At the PBEsol level, tetragonal InRh2Gd in I4/mmm shows a crystallographic density Dx of 11.15 g/cm³, a mean nearest-neighbour distance of 2.848 Å and a mean interatomic distance between rhodium and its 8 nearest neighbouring atoms of 2.849 Å.
At the r²SCAN level, FeSi in Pm-3m (at 12 GPa) shows a bulk modulus K of 326 GPa. As measured, FeSi (Pm-3m) has a bulk modulus of 225 GPa (powder, experimental equation of state to 67 GPa).